DFT results

| Formula | Space group | System | Method | Remark | Result | experimental value |
|---|---|---|---|---|---|---|
| Bi2O2Se | I4/mmm | - | r2SCAN meta-GGA | - | average volume per atom 18.6 Å^3/atom | volume 18.49 Å³/atom (diffraction) |
| Rb3Ta2AsS11 | Cc | - | DFT-LDA | - | average volume per atom 23.9 Å^3/atom | volume 25.67 Å³/atom (100 K, diffraction) |
| Tl2BiP2S7 | C2/c | - | r²SCAN-L | - | average volume per atom 26.6 Å^3/atom | volume 25.30 Å³/atom (175 K, diffraction) |
| hcp Tm | P63/mmc | - | optB88-vdW | - | shear modulus (isotropic average) 31.1 GPa; E_iso 76.9 GPa; polycrystalline Poisson's ratio ν 0.235; elastic stiffness coefficient c11 89.6 GPa; elastic stiffness coefficient c12 28.2 GPa; elastic stiffness coefficient c13 26.2 GPa | shear modulus 30.4 GPa (hcp, 300 K), Young's modulus 74 GPa (hexagonal), Poisson's ratio 0.217 (hcp), C11 92.5 GPa (ultrasonic velocities at room temperature), C12 33.5 GPa (ultrasonic velocities at room temperature) |
| V2CAs MAX phase | - | - | DFT-LDA | - | longitudinal velocity of sound 7.70 km s⁻¹; v_T 4.39 km s⁻¹; T_D 643 K | Debye temperature 444 K (211 MAX phase, calorimetric) |
| ottemannite Sn2S3 | Pnma | - | BEEF-vdW | - | enthalpy of formation -0.44 eV per atom | formation enthalpy -63 kcal/mol (298 K) |
| TlBiTe2 | R-3m | - | revTPSS | - | enthalpy of formation -0.29 eV per atom | - |
| Pb4(BO3)2(SO4) | P2_1/c | - | HSEsol | - | enthalpy of formation -1.73 eV per atom | - |
| MgS | F-43m | - | optB88-vdW | - | calculated E_g (direct) 3.44 eV | - |
| NdPt2 | Fd-3m | - | DFT (PBEsol) | - | enthalpy of formation -1.04 eV per atom | formation enthalpy -293.8 kJ/mol (powder, direct synthesis calorimetry) |
| CdCl2 | R-3m | geometry: r2SCAN-rVV10 | G₀W₀@r²SCAN | - | calculated energy gap 5.99 eV | band gap 6.4 eV (single crystal, near-normal-incidence reflectance) |
| AgBiP2Se6 | R-3 | - | LAK | - | cell length a 6.849 Å; unit-cell parameter c 41.527 Å | a = 6.644, c = 39.636 Å (powder X-ray diffraction) |
| huntite-type YAl3(BO3)4 | - | - | r²SCAN0 | - | T_D 809 K | Debye temperature 820 K (calorimetric, approximate, from specific heat at 1.5-25 K) |
| monoclinic KLuW2O8 | - | - | BEEF-vdW | - | calculated energy gap 3.67 eV | - |
| rocksalt CaSe | Fm-3m | - | PBE0 | - | K_0 50 GPa | bulk modulus 51 GPa (equation of state) |
| Nd3Ga3Ge2O10S3 | P-62c | based on the r2SCAN crystal structure | DD-RSH-CAM | 4f levels left out | calculated energy gap 5.65 eV | - |